Calculated properties

[r²SCAN] K6O5Zn2 (P42/mnm, tetragonal): theoretical bandgap = 1.84 eV
[HSE] trithallium phosphate (Tl3PO4) (P63, hexagonal): theoretical bandgap = 3.43 eV
[GGA-PBEsol] Rh3Te (I4/mmm): theoretical bandgap = 0.00 eV
[r²SCAN+rVV10] AlITe (R-3m, rhombohedral): theoretical bandgap = 1.90 eV
[r²SCAN] CuGe2NiTh (P4/nmm, tetragonal): theoretical bandgap = 0.00 eV
[GW (G₀W₀@r²SCAN)] elpasolite caesium lithium yttrium chloride (Fm-3m, cubic), start: r²SCAN: theoretical bandgap = 8.16 eV [lab value: band gap = 7.5 eV (estimate from optical spectroscopy)]
[GGA-PBE] thorium tetraboride (ThB4) (P4/mbm, tetragonal): theoretical bandgap = 0.00 eV
[HSE] Cu2GaLaSe4 (I-42m, tetragonal): theoretical bandgap = 0.86 eV